DFT results

crystal	space group	system	method	remark	result	experiment
ordered In₀.₅Ga₀.₅Se	No. 123	-	DFT (PBE)	-	calculated band-gap energy 0.00 eV	-
ordered Ge₁.₅Si₁.₅N₄	No. 174	Al incorporated on the Si sublattice (Al_{Si}), 1/6 substitution	DFT (PBEsol)	-	cell length a 7.892 Å; unit-cell parameter c 3.006 Å; mean distance between the dopant and its 4 nearest neighbours 1.842 Å; volume change per atom 1.760 %	-
MgZn₃Si₄N₈	No. 166	-	DFT (PBEsol)	-	electron effective mass 0.41 m_0	-
Cu3Zn	P-6m2	-	DFT (PBE)	-	cell length a 2.612 Å; unit-cell parameter c 8.412 Å; mass density 8.556 g/cc; avg. NN distance rNN 2.571 Å; average bond length from Cu to its 12 closest atoms 2.595 Å	-
galena (PbS)	-	neutral missing Pb atom (v_{Pb}), supercell of 32 atoms, under sulfur-rich conditions	DFT (PBE)	doubtful	formation energy 1.07 eV	-
Ga₂AlAs₃	No. 156	neutral Al on the As site (Al_{As}) (next to 4 Ga), 24-atom host supercell, chemical potentials taken from the elemental phases	DFT (PBEsol)	doubtful	formation energy 2.21 eV	-
Hf2ZrCN2	Pm	-	DFT (PBEsol)	-	ΔEf -1.69 eV atom⁻¹	-
MgAgN(010) surface	No. 62	slab thickness = 7.1 Å	RPBE	-	surface energy 0.94 J m⁻²	-
LiRhAl₂(110) surface	No. 225	slab thickness = 10.6 Å	DFT (PBE)	-	work function φ 4.28 eV	-
orthorhombic CuS	Cmcm	-	PET-OMat-S (machine-learned potential)	-	ΔEf -0.20 eV atom⁻¹	CuS (hexagonal, P63/mmc): formation enthalpy = -53 kJ/mol, or -0.275 eV/atom
baddeleyite-type TiO2	P21/c	(001) surface, 4.9 Å film	DFT (PBE)	doubtful: it includes the strain energy of another functional's geometry	surface energy 0.52 J m⁻²	TiO2 (rutile, P42/mnm): mean surface energy = 2.2 J/m² (calorimetry)
Ni₃C(101̄0) surface	No. 167	slab thickness = 6.5 Å	PET-OMat-S (machine-learned potential)	-	surface energy 2.20 J m⁻²	-
TlInS₂-III(112̄0) surface	-	slab thickness = 5.7 Å	DFT (PBEsol)	-	surface energy 0.46 J m⁻²	-
Ge2ScSb3Se4Te4	C222	-	DFT (PBE)	-	average bond length from Sb to its 6 closest atoms 2.965 Å	-
SrCuP	P63/mmc	(11-20) surface, 4.1 Å film	DFT (PBE)	-	E_vac − E_VBM 3.35 eV	-
4H-SiC(101̄0) surface	No. 186	H-passivated thin film, t = 10.7 Å	r2SCAN+rVV10	-	calculated band-gap energy 2.93 eV	bulk SiC (4H, P63mc): band gap = 3.2 eV (300 K)
Ga₂AlBP₄	No. 8	-	r2SCAN meta-GGA	doubtful: it includes the strain energy of another functional's geometry	ΔEf -0.42 eV atom⁻¹	-
CaPd₂Ge₂(100) surface	No. 139	slab thickness = 8.7 Å	optB88-vdW	doubtful: it includes the strain energy of another functional's geometry	surface energy 1.06 J m⁻²	-
ordered Ta₀.₅Nb₀.₅C	No. 174	Pb incorporated on the Ta sublattice (Pb_{Ta}) (3-fold site), with 16.7% lead	DFT (PBEsol)	-	cell length a 5.352 Å; unit-cell parameter c 5.928 Å; mean distance between the dopant and its 3 nearest neighbours 2.638 Å; volume change per atom 3.034 %	-
PtNiSi₂(110) surface	No. 99	slab thickness = 4.6 Å	DFT-LDA	-	avg. NN distance rNN 2.322 Å; geometric slab thickness excluding atomic radii 2.559 Å; separation of the closest pair of atoms 2.257 Å	-
MnP-type PtSi	-	Ge incorporated on the Si sublattice (Ge_{Si}), with 25% germanium	r2SCAN meta-GGA	-	density of electronic states g(E) within roughly 0.4 eV on either side of the Fermi level 0.226 states/eV per atom	-
TiGeSi(010) surface	No. 15	slab thickness = 8.3 Å	DFT (PBEsol)	doubtful: it includes the strain energy of another functional's geometry	surface energy 1.69 J m⁻²	-
ordered InSb₀.₅As₀.₅	No. 115	-	PET-OMAD-S (machine-learned potential)	-	highest zone-center phonon frequency of the computed cell 198.6 cm-1; formation energy referenced to the F4̄3m phases of InSb and InAs 17.16 meV atom⁻¹	-
CsTlClI	No. 99	-	r2SCAN meta-GGA	-	electron effective mass 0.39 m_0	-
D019 WCo₃(0001) surface	No. 194	slab thickness = 8.2 Å	DFT (PBE)	-	surface energy 2.72 J m⁻²	-
BaGa4Se7	Pc	S substituting for Se (site 7 of 7), 1 in 14	PBE+D4	-	calculated max. energy gap near EF 1.591 eV; calculated energy separation between the highest filled and lowest empty states 1.591 eV	undoped BaGa4Se7 (Pc): band gap = 2.73 eV
Ga4Al2N5P	P3m1	Sn substituting for Al (next to 4 N), 1 in 8	DFT (PBE)	doubtful: it includes the strain energy of another functional's geometry	substitution energy 4.46 eV	-
PdNi(100) surface	No. 12	slab thickness = 12.8 Å	DFT (PBEsol)	-	work function φ 5.18 eV	-
ordered PtGe₀.₅Si₀.₅(100) surface	No. 51	slab thickness = 9.9 Å	DFT-LDA	doubtful: it includes the strain energy of another functional's geometry	surface energy 1.08 J m⁻²	-
anatase-type ZrO₂	No. 141	-	HSE06@PBE	-	calculated band-gap energy 5.83 eV	ZrO2 (phase not stated): band gap = 5.8 eV (indirect)
ordered Sn₀.₆₂₅Si₀.₃₇₅	No. 215	-	DFT (PBEsol)	-	volume per atom 28.8 Å³ per atom	-
MnAu₂(001) surface	No. 139	slab thickness = 13.0 Å	DFT (PBEsol)	-	avg. NN distance rNN 2.747 Å; geometric slab thickness excluding atomic radii 11.51 Å; separation of the closest pair of atoms 2.739 Å	-